Calculated properties

At the r2SCAN level, a rhombohedral scandium aluminum nitride Sc<sub>3</sub>AlN<sub>4</sub>(11-20) slab (space group #166) (film thickness 4.7 Å) shows an ionization potential of 3.5 eV.
According to rev-vdW-DF2, a sheet of Ge2SSe (space group Pmc21) (1 layer) has an ionization potential of 4.8 eV. Measurements on Ge2SSe (alloy, Pnma) find an ionisation energy of 5.6 eV (XPS).
According to r2SCAN+rVV10, the (010) surface of CoAs2 (space group P21/c) (5.8 Å film) has an ionization potential of 5.1 eV.
At the HSE06@PBE level, an ultrathin sheet of rhombohedral gallium telluride (space group #160) (3 layers thick) (remark: doubtful) shows an ionization potential of 4.9 eV. Measurements on GaTe (C2/m) find an ionisation energy of 4.95 eV.